Computed values

DFT-r2SCAN gives NbMoRu6 in P4/mmm, #123 (+2% biaxial strain in the (001) plane) an ε⊥ (normal to the (001) plane) of -2.189 %.
DFT-PBEsol gives Ti4Co7Ge6 in Im-3m, #229 (+2.25% shear strain between [110] and [001]) an average nearest-neighbor distance ⟨dNN⟩ of 2.422 Å, a d_min(Ti–first shell) of 2.650 Å and a d_max from Ti to its first coordination shell of 2.743 Å.
DFT-PBE gives ZrTi2N3 in P-3m1, #164 a cell length a of 3.091 Å, a cell parameter along the c axis of 7.567 Å, a calculated density of 6.072 g/cm³, an average nearest-neighbor distance ⟨dNN⟩ of 2.168 Å, a d_min(N–first shell) of 2.150 Å and a d_max from N to its first coordination shell of 2.259 Å.
DFT-PBEsol gives PdNi7Ge4Si4 in Pm, #6 a DOS within ~0.4 eV of EF of 0.315 states/eV per atom.
DFT-PBEsol gives LiCuIn2Te4 in I-4, #82 (+1% biaxial strain in the (001) plane) an ε⊥ (normal to the (001) plane) of -1.173 %.
DFT (LDA) gives a sheet of GeSSe (+2.4% uniaxial strain in its plane, at right angles to a shortest lattice vector) a lowest q = 0 optical phonon frequency ν_opt (minus sign if imaginary) of 125.7 cm^-1.
DFT-PBEsol predicts that wurtzite HgSe in P63mc, #186 has a calculated density of 8.018 g/cm³, an average nearest-neighbor distance ⟨dNN⟩ of 2.657 Å, a cell length a of 4.341 Å, a cell parameter along the c axis of 7.095 Å and an avg. NN distance at the Hg site (4 neighbors) of 2.659 Å. Measurements on HgSe (sphalerite, F-43m) find a density of 8.25 g/cm³.
MACE-MPA-0 (machine-learned potential) predicts that CdHgS2 in P-4m2 (-1% uniaxial strain along [110]) has a lowest q = 0 optical phonon frequency ν_opt (minus sign if imaginary) of 32.85 cm^-1.
DFT-r2SCAN predicts that In2Al2N3As in Pm, #6 (+3.38% shear strain between [100] and [010]) has a strain energy of 2.769 meV atom⁻¹ and a σ_shear of 1.700 GPa.
MACE-MPA-0 (machine-learned potential) gives Co3Ni2Si10 in R-3m, #166 a compression modulus of 184 GPa.
DFT-PBE predicts that PbCaZrTiO6 in F-43m has a volume per atom of 13.2 Å^3/atom.
LAK gives PbSiGe2 in P-4m2, #115 a volume per atom of 27.3 Å^3/atom.
SevenNet-l3i5 (machine-learned potential) gives CaZnH4 in Cmmm, #65 (remark: doubtful: it relaxed to a cell whose proportions differ from the given one's by over 8%) a formation energy of -0.08 eV atom⁻¹.
DFT-r2SCAN gives MgHf2O5 in Cmcm, #63 (-1.6% uniaxial strain along [010]) a strain energy of 2.330 meV atom⁻¹ and a uniaxial stress σ (positive in tension) of -3.483 GPa.
DFT-HSE06 gives a sheet of ZrSe2 a CBM depth below vacuum of 4.94 eV.
PW91 gives V3InO6 in R3 a maximum spin magnetic moment on a single atom of 1.210 μB.
rev-vdW-DF2 predicts that IrCo7 in Fmmm, #69 has a magnetic moment per atom of 1.39 μB per atom.
LDA+SOC predicts that HfTiNbN3 in P3m1, #156 has a calculated E_gap of 0.00 eV.
PET-OMAD-S (machine-learned potential) predicts that AuIn2 in R3m (-0.75% uniaxial strain along [0001]) has a volume per atom of 22.7 Å^3/atom. When unstrained AuIn2 (Fm-3m) is measured, the volume is 22.91 Å³/atom (diffraction).
DFT-PBEsol predicts that a sheet of HfZrSe4 (+2% biaxial strain in its plane) (remark: doubtful) has an electron effective mass m* of 0.32 m_0.
PET-OMat-S (machine-learned potential) gives Pb2SSe in R3m, #160 (remark: doubtful: it relaxed to a cell whose proportions differ from the given one's by over 8%) a volume per atom of 37.4 Å^3/atom.
DFT-PBEsol predicts that Li2MnTa3O8 in R3m (+1% uniaxial strain along [0001]) has a calculated E_gap of 0.00 eV.
DFT-r2SCAN gives In3Al2As5 in Imm2, #44 a volume per atom of 26.0 Å^3/atom.
DFT-PBE predicts that NbZrTi2O8 in Imm2, #44 has a calculated E_gap of 0.00 eV.
r2SCAN+D3(BJ) predicts that HfWO5 in I4mm has a volume per atom of 19.1 Å^3/atom.
DFT-r2SCAN gives MgZnSi2O6 in R3, #146 (-3.6% uniaxial strain along [11-20]) a strain energy of 13.96 meV atom⁻¹ and a uniaxial stress σ (positive in tension) of -13.88 GPa.
rev-vdW-DF2 predicts that Ga4O in P-43m, #215 has a volume per atom of 17.8 Å^3/atom.
PET-OMAD-S (machine-learned potential) predicts that SnGe5Si2 in R3m, #160 (+0.75% biaxial strain in the (0001) plane) has a strain energy of 1.111 meV atom⁻¹ and a half-trace of the in-plane stress tensor (compression negative) of 1.003 GPa.
EAM (force field) gives Fe3PtNi8 in Pmmm, #47 (-3% biaxial strain in the (100) plane) a volume per atom of 11.0 Å^3/atom.
Vashishta (force field) predicts that 19H-SiC in P3m1 (-1.2% biaxial strain in the (0001) plane) has a volume per atom of 10.1 Å^3/atom. When unstrained SiC (P3m1) is measured, the volume is 10.34 Å³/atom (diffraction).
DFT-PBEsol gives TiGe in F-43m (on the lattice of SnGe) a Poisson's ratio from the Hill-averaged bulk and shear moduli of 0.426, a longitudinal sound velocity vl (polycrystalline) of 3.226 km s⁻¹, a S-wave velocity of the polycrystalline material of 1.159 km s⁻¹ and an elastic Debye temperature θD of 128.2 K.
rVV10 predicts that SnGeSb4Te8 in R-3m (remark: without LO-TO splitting) has a highest Γ-point phonon frequency of 156 cm^-1.